At the PBEsol+D3(BJ) level, 2H-copper gallium oxide (-1.5% biaxial strain parallel to (0001)) shows a V/N of 10.7 Å³/atom. When unstrained CuGaO2 (R-3m) is measured, the volume is 11.32 Å³/atom (diffraction).

According to PBE+D3(BJ), NbSSe (P3̄m1) has a V/N of 19.2 Å³/atom.